Simulation summary

Calculations on Ta2ZrC [Cmmm] with r²SCAN yield a DOS near EF (about ±0.2 eV) of 0.521 states/eV per atom and an avg. Fermi velocity vF of 3.914 10⁵ m/s.

Calculations on magnesite (magnesium carbonate) (under 5 GPa pressure) with DFT-LDA yield an average volume per atom of 8.6 Å3/atom. Experimentally, MgCO3 (R-3c) at ambient pressure has a volume of 9.30 Å³/atom (diffraction).